Calculated properties

compound  symmetry  case  lab value  method  average volume per atom [Å3/atom]
Sn3GeSi2  C222_1  -  -  GFN1-xTB (tight binding)  27.8
AgCd2GaSe4  Cm  -  -  BLYP  30.0
CrB-type scandium monosilicide  -  at 2 GPa  -  r2SCAN meta-GGA  17.8
SrPtO3  Cmcm  -  -  DFT (PBEsol)  12.3
Nb8Re  I4/mmm  at 4 GPa  -  GAM  17.4
Sb2S3 (antimony(III) sulfide)  P2_1/m  -  Sb2S3 (Pnma): volume 24.30 Å³/atom (diffraction)  r²SCAN+D3(BJ)  25.0
cubic zinc dioxide  -  -  -  DFT (PBEsol)  9.7
AgPS  Pnma  at 2 GPa  -  r2SCAN meta-GGA  20.1